r2SCAN meta-GGA run on Cu₂Ca₂Si (C2/c), (021) face finished: vacuum work function = 3.13 eV
r2SCAN meta-GGA run on OsMn₃V₄ (Pmmm), NM calculation finished: density ρ = 9.53 g/cm3, cohesive energy = 4.76 eV atom⁻¹, density of states at the Fermi energy = 0.455 per eV per atom
r2SCAN meta-GGA run on Ca3C3Cl2 (Cmcm) finished: density ρ = 2.55 g/cm3, energy above the convex hull of competing phases = -48 meV atom⁻¹, cohesive energy = 5.21 eV atom⁻¹
r2SCAN meta-GGA run on cubic spinel zinc germanate finished: G = 75 GPa, Young's modulus (Y) = 199 GPa
GW (G0W0@r2SCAN) run on β-iron disilicide, start: r²SCAN finished: theoretical band gap = 1.02 eV [measured: band gap 0.86 eV (β, quasidirect)]
r2SCAN meta-GGA run on Co₁₅Fe₂La₂ (R3̄m), (112̄0) face finished: surface energy γ = 1.96 J m-2
r2SCAN meta-GGA run on Al₄SiO₈ (C2/m), (201̄) face finished: surface energy γ = 1.19 J m-2
r2SCAN meta-GGA run on NiAs-type chromium(II) selenide, (213̄0) face finished: vacuum work function = 4.47 eV
r2SCAN meta-GGA run on scandium carbodiimide (Sc₂(CN₂)₃) (R3̄c), (011̄2) face finished: surface energy γ = 0.55 J m-2
r2SCAN meta-GGA run on Sr6Mg7H26 (C2/m) finished: atomic volume = 11.8 Å3/atom
r2SCAN+rVV10 run on CaSr₃S₄ (Cmmm) finished: atomic volume = 26.1 Å3/atom
r2SCAN+rVV10 run on Li2CaI4 (P4122) finished: density ρ = 3.87 g/cm3, energy above the convex hull of competing phases = 10 meV atom⁻¹, cohesive energy = 3.16 eV atom⁻¹
r2SCAN meta-GGA run on CaPt4Si2 (P42/mnm), (100) surface finished: surface energy γ = 1.31 J m-2
the RPA on formation and cohesion (on r2SCAN's orbitals) run on Y3CS2 (Immm) finished: RPA cohesive energy = 6.05 eV atom⁻¹, RPA formation energy = -1.81 eV atom⁻¹
a learned potential, at 300 K with vibrations, on a structure that the potential relaxed and DFT didn't run on Ga₂Mg₃Se₆ (R3) finished: mean atomic volume at T = 300 K from a machine-learned force field with lattice vibrations = 26.01 Å3/atom
HSE06+D3 run on GeSeS (P21/c) finished: atomic volume = 24.5 Å3/atom
r2SCAN meta-GGA run on strontium arsenate (Sr₃(AsO₄)₂) (R3̄m) finished: formation enthalpy = -2.52 eV atom⁻¹ [measured: formation enthalpy -3317.1 kJ/mol (298 K)]
G0W0@r2SCAN run on BaSr₂P₂O₈ (R3̄m) finished: theoretical Eg,dir − Eg (G0W0, no excitonic effects) = 0.18 eV
r2SCAN+rVV10 run on K3Fe2Se4 (Pnma) finished: G = 13 GPa, Young's modulus (Y) = 34 GPa
r2SCAN meta-GGA run on Sn₂Co₂Th (P4/nmm), (112) face finished: surface energy γ = 1.23 J m-2
r2SCAN meta-GGA run on Ni₅Fe₇ (P4/mmm) finished: density ρ = 8.38 g/cm3, energy above the convex hull of competing phases = 15 meV atom⁻¹, cohesive energy = 4.74 eV atom⁻¹, density of states at the Fermi energy = 0.64 per eV per atom
r2SCAN meta-GGA run on Mo₃MgS₄ (P1̄), (010) face finished: ionisation energy = 4.89 eV
r2SCAN meta-GGA run on Pd₄Mn (I4/m) finished: density ρ = 10.69 g/cm3, energy above the convex hull of competing phases = 9 meV atom⁻¹, cohesive energy = 4.22 eV atom⁻¹, density of states at the Fermi energy = 0.97 per eV per atom
HSE06 fit to orders, Monte Carlo run on kosmochlor (CrNaSi₂O₆), transition: either finished: magnetic ordering temperature T_ord (total-energy mapping, HSE06) = 2.0 K
r2SCAN+rVV10 run on sphalerite (zinc sulfide) finished: formation enthalpy = -0.97 eV atom⁻¹ [measured: formation enthalpy -206.1 kJ/mol]
r2SCAN meta-GGA run on FeCrO3 (R3c), (01-12) surface (remark: may be polar) finished: surface energy γ = 1.47 J m-2
r2SCAN+rVV10 run on CaSb2Te4 (R-3m) finished: atomic volume = 32.9 Å3/atom
r2SCAN meta-GGA run on Sc2Zn (Cmcm), (011) surface finished: surface energy γ = 1.47 J m-2
r2SCAN meta-GGA run on Al₄Ga₂O₉ (C2/m) finished: G = 101 GPa, Young's modulus (Y) = 259 GPa
HSE06 hybrid DFT run on VMnRbO₄ (P6₃) finished: theoretical band gap = 3.68 eV
r2SCAN meta-GGA run on Mn₃V₂Ti₃ (R3m) finished: G = 57 GPa, Young's modulus (Y) = 143 GPa
r2SCAN+rVV10 run on Hg₃S₂F₂ (I2₁3), (310) face (remark: may be polar) finished: surface energy γ = 0.69 J m-2